DFT results

With rVV10, we obtain for Sn2TaSSe5 in Cm a mean density of states in a window of roughly ±0.4 eV centred on EF of 0.277 states/eV per atom.

Calculations on the neutral point defect V_Rb in PdRb2F3Br in Amm2 (calculated in a cell of 28 atoms) with PBEsol yield a calculated largest Eg near the Fermi energy of 1.471 eV and a calculated energy separation between the highest filled and lowest empty states of 0.089 eV.

With MACE-MPA-0 (machine-learned potential), we obtain for Sn7Au2Ni4 in C2/m an enthalpy of formation of -0.2 eV/atom.

With N12, we obtain for a (101)-oriented slab of Pt5Y4Ca (≈10-Å-thick layer, film plane {510} in the underlying cubic frame) a calculated VBM–CBM gap of 0.0 eV.

With r2SCAN, we obtain for the (101) surface of ScCuOS in P4/nmm (9.9 Å film) a γ_surf of 0.5 J/m2.

With optB88-vdW, we obtain for Au4Pd4Ba3 in I-42m a mean density of states in a window of roughly ±0.4 eV centred on EF of 0.300 states/eV per atom.

Calculations on a (010)-oriented slab of Zn3Sr2O5 (approximately 8 Å thick, indexed in the unit cell of the ordered structure) with HSE06 yield a calculated VBM–CBM gap of 2.9 eV.

With r2SCAN, we obtain for the point defect Ti_Sc in VScO4 in C2/c (substitution level 1/4) a total magnetic moment per cell of 0.998 Bohr magnetons and a highest spin moment of any atom of 0.925 Bohr magnetons.

With rev-vdW-DF2, we obtain for a neutral Se vacancy (site 2 of 2) in Ge5S2Se2Te in Cm (30-atom cell, from the pure elements) (remark: doubtful: it includes the strain energy of another functional's geometry) an E_form of 2.2 eV.

Calculations on a sheet of VPdTe4 in Cm (1 layer) with rVV10 yield a net spin moment of 0.2 μB per atom.

With BEEF-vdW, we obtain for Ti8In2N4SeS in Imm2 a calculated VBM–CBM gap of 0.0 eV.

As measured, bulk CuSrSF (P4/nmm) has a band gap of 3.1 eV. Calculations on CuSrSF(100) surface in P4/nmm (t_film = 9.7 Å) with HSE06 yield a calculated smallest valence-to-conduction band gap at the same k-point of 2.630 eV.

Calculations on an ultrathin sheet of PtHf2S3Se3 in Cm (number of layers: 1) with MS1 yield a conduction band minimum below the vacuum level of 4.7 eV.

With PBEsol, we obtain for the neutral point defect Al_As (next to 1 Al and 3 Ga) in AlGa3N2As2 in Pm (calculated in a cell of 32 atoms) a mean density of states in a window of roughly ±0.4 eV centred on EF of 0.139 states/eV per atom.

With r2SCAN+SOC, we obtain for the point defect Sn_Sb (site 2 of 3) in Ga2In6As5Sb3 in Cm (substitution level 1/6) (remark: doubtful: it includes the strain energy of another functional's geometry) a ΔE_sub of 0.9 eV.

With optB86b-vdW, we obtain for W3Ta(010) surface in Immm (t_film = 6.7 Å) an E_vac − EF of 5.0 eV.

Calculations on Ca7Ba2 in P-31m with r2SCAN-L (remark: doubtful: it includes the strain energy of another functional's geometry) yield an enthalpy of formation of 0.0 eV/atom.

Calculations on Nb substituting for Ti in TiCoNi2Al4 in P4/mmm (1 in 4) with r2SCAN yield a mean density of states in a window of roughly ±0.4 eV centred on EF of 0.526 states/eV per atom.

Calculations on AlInSc2N4(110) surface in P4/mmm (t_film = 4.4 Å) with r2SCAN+D3(BJ)-ATM yield a calculated smallest valence-to-conduction band gap at the same k-point of 0.816 eV.

Calculations on the point defect W_Zr in ZrSe3 in P21/m (substitution level 1/12) with rVV10 (remark: doubtful: the k-mesh, or the interpolation on it, may be too coarse) yield a ΔE_sub of 3.7 eV.

Calculations on Zr substituting for La (site 1 of 2) in CaLa5S8 in I-4 (1 in 10) with mBEEF (remark: doubtful: it includes the strain energy of another functional's geometry) yield a ΔE_sub of 2.3 eV.

In experiments on Mg3N2 (anti-bixbyite, Ia-3), the band gap is 2.8 eV. Calculations on Mg3N2 in R-3c with PBEsol yield a calculated smallest valence-to-conduction band gap at the same k-point of 1.221 eV.

Calculations on the point defect Mg_In (3-fold site) in In2AgBa2 in C2/m (substitution level 1/12) with r2SCAN yield a cell parameter a of 12.75 Å, a cell length b of 5.352 Å, a c-axis lattice parameter of 10.32 Å, an average bond length at the dopant site (3 nearest neighbors) of 2.893 Å and an atomic volume change ΔΩ/Ω0 of -0.104 %.

With HSE06+D3, we obtain for Sb6S3Se2Te4 in Cm a calculated smallest valence-to-conduction band gap at the same k-point of 0.652 eV.

Calculations on the point defect Bi_Zr (site 1 of 2) in TiZr3O8 in Cmmm (substitution level 1/6) with r2SCAN (remark: doubtful) yield a total magnetic moment per cell of 0.500 Bohr magnetons and a highest spin moment of any atom of 0.081 Bohr magnetons.

With r2SCAN+SOC, we obtain for PdTeSe(010) surface in P21/m (t_film = 7.8 Å) (remark: doubtful: it includes the strain energy of another functional's geometry) a γ_surf of 0.7 J/m2.

Calculations on MgBaS2(001) surface in Pnma (t_film = 6.9 Å) with HSE06 yield an avg. NN distance rNN of 2.552 Å, a geometric slab thickness excluding atomic radii of 5.583 Å and a shortest interatomic distance of 2.366 Å.

With r2SCAN, we obtain for PdCoTiZr(110) surface in P4mm (t_film = 8.3 Å) an avg. NN distance rNN of 2.517 Å, a geometric slab thickness excluding atomic radii of 6.454 Å and a shortest interatomic distance of 2.316 Å.

With r2SCAN, we obtain for the (11-20) surface of CoNiCu6 in R3m (6.2 Å film) an E_vac − EF of 4.4 eV.

Calculations on V2O3(11-20) surface in R-3 (t_film = 4.8 Å) with PBEsol (remark: doubtful) yield a spin polarization ratio near the Fermi energy of 74.74 %.

Calculations on AgLaOSe in P4/nmm with HISS+SOC yield a calculated VBM–CBM gap of 2.5 eV.

Calculations on the neutral point defect V_Te in Zr2S3Te in C2/m (calculated in a cell of 36 atoms) with HSE06+D3(BJ) yield a calculated largest Eg near the Fermi energy of 0.758 eV and a calculated energy separation between the highest filled and lowest empty states of 0.000 eV.